{"compound": "Li2CdI4", "space_group": "C2/m", "method": "DFT-HSE06", "calculated VBM–CBM gap [eV]": 3.28}
{"compound": "TiGa", "space_group": "P4/mmm, tetragonal", "system": "in the unit cell of TiAl", "method": "DFT-r2SCAN", "calculated VBM–CBM gap [eV]": 0.00}
{"compound": "LiSr2NS", "space_group": "P4/mmm, tetragonal", "system": "in the unit cell of LiCa2NS", "method": "WC", "calculated VBM–CBM gap [eV]": 0.00}
{"compound": "ordered InP0.4As0.6", "space_group": "I-4m2, tetragonal", "method": "DFT-HSE06", "calculated VBM–CBM gap [eV]": 0.72, "measured": "InP0.4As0.6 (alloy, F-43m): band gap = 0.79 eV (film, 77 K, photoluminescence)"}
{"compound": "Ca2SSe", "space_group": "P4/mmm", "system": "-0.75% biaxial strain in the (001) plane", "method": "DFT-r2SCAN", "calculated VBM–CBM gap [eV]": 2.62}
{"compound": "CuInSn", "space_group": "P63mc, hexagonal", "method": "HISS", "calculated VBM–CBM gap [eV]": 0.00}
{"compound": "ordered RbMg0.5Cd0.5As", "space_group": "P-4m2, tetragonal", "system": "in the unit cell of K2MgCdAs2", "method": "DFT-r2SCAN", "calculated VBM–CBM gap [eV]": 1.10}
{"compound": "MgCd5HfO8", "space_group": "Immm, orthorhombic", "method": "DFT-HSE06", "calculated VBM–CBM gap [eV]": 1.84}
{"compound": "hexagonal-diamond Ge", "space_group": "P63/mmc", "system": "+1.5% uniaxial strain along [1-100]", "method": "DFT (LDA)", "calculated VBM–CBM gap [eV]": 0.00}
{"compound": "CdCu", "space_group": "P-6m2, hexagonal", "method": "DFT-HSE06", "calculated VBM–CBM gap [eV]": 0.00}
{"compound": "IrRh2Al4", "space_group": "Cmmm", "method": "rev-vdW-DF2", "calculated VBM–CBM gap [eV]": 0.00}
{"compound": "HfO2", "space_group": "P42/nmc, tetragonal", "system": "+2% uniaxial deformation along [110]", "method": "DFT-HSE06", "calculated VBM–CBM gap [eV]": 6.16, "measured": "unstrained HfO2 (amorphous): band gap = 5.7 eV (electron energy loss spectroscopy)"}
{"compound": "Ag2HgSnS2Se2", "space_group": "Fmm2, orthorhombic", "system": "under biaxial strain of +2.4% in the (001) plane, other dimensions fixed", "method": "DFT-HSE06", "calculated VBM–CBM gap [eV]": 0.61}
{"compound": "W2Rh", "space_group": "Fd-3m, cubic", "system": "in the unit cell of Cr2Rh", "method": "DFT-HSE06", "calculated VBM–CBM gap [eV]": 0.00}
{"compound": "CdGeO3", "space_group": "R-3, rhombohedral", "system": "in the unit cell of ZnGeO3", "method": "DFT-r2SCAN", "calculated VBM–CBM gap [eV]": 3.28}
{"compound": "tetragonal SiS2", "method": "MS-PBEl", "calculated VBM–CBM gap [eV]": 3.87}
{"compound": "LaPdSi", "space_group": "P63/mmc, hexagonal", "method": "DFT (LDA)", "calculated VBM–CBM gap [eV]": 0.00}
{"compound": "wurtzite GaN", "system": "shear strain of +4.5% between the [0001] and [1-100] directions", "method": "mTASK", "calculated VBM–CBM gap [eV]": 2.69, "measured": "unstrained GaN (hexagonal, P63mc): band gap = 3.4 eV"}
{"compound": "Ti2Ta2Mn", "space_group": "Fmmm, orthorhombic", "method": "HSE12s", "calculated VBM–CBM gap [eV]": 0.00}
{"compound": "Cs3TeO4F", "space_group": "P-43m, cubic", "system": "ε_biax = +3% in the (111) plane", "method": "DFT-PBEsol", "calculated VBM–CBM gap [eV]": 3.13}
{"compound": "ordered Ge0.1Si0.9", "space_group": "R3m, rhombohedral", "method": "DFT-HSE06", "calculated VBM–CBM gap [eV]": 1.07}
{"compound": "WO2", "space_group": "R3m, rhombohedral", "method": "SOGGA11-X", "calculated VBM–CBM gap [eV]": 3.14}
{"compound": "PtAg3", "space_group": "Pm-3m", "system": "+1% uniaxial strain along [111]", "method": "DFT-HSE06", "calculated VBM–CBM gap [eV]": 0.00}
{"compound": "ordered Cs0.75Rb0.25Br", "space_group": "Cmmm, orthorhombic", "system": "+2% uniaxial deformation along [001]", "method": "DFT (LDA)", "calculated VBM–CBM gap [eV]": 3.87}
{"compound": "GeSeH2", "space_group": "Cm", "system": "on the lattice of GeSH2", "method": "optB88-vdW", "calculated VBM–CBM gap [eV]": 1.86}
{"compound": "GeSiC3", "space_group": "R-3m, rhombohedral", "method": "SCAN+rVV10", "calculated VBM–CBM gap [eV]": 0.23}
{"compound": "rock-salt AlSb", "method": "DFT-HSE06", "calculated VBM–CBM gap [eV]": 0.00, "measured": "AlSb (phase not stated): band gap = 1.6 eV (indirect, conduction minimum near X)"}
{"compound": "BeHgZn2S4", "space_group": "R3m", "system": "+1.5% uniaxial strain along [1-100]", "method": "DFT-HSE06", "calculated VBM–CBM gap [eV]": 2.01}
{"compound": "Cu4SnAs10", "space_group": "R3m", "method": "DFT-HSE06", "calculated VBM–CBM gap [eV]": 0.62}
{"compound": "Sb2O2Se", "space_group": "I4/mmm", "method": "DFT-HSE06", "calculated VBM–CBM gap [eV]": 0.60}
{"compound": "ordered Hf1.5Zr0.5InC", "space_group": "P3m1, trigonal", "method": "DFT-HSE06", "calculated VBM–CBM gap [eV]": 0.00}
{"compound": "Al3As2Sb", "space_group": "P63mc", "method": "HISS", "calculated VBM–CBM gap [eV]": 1.66}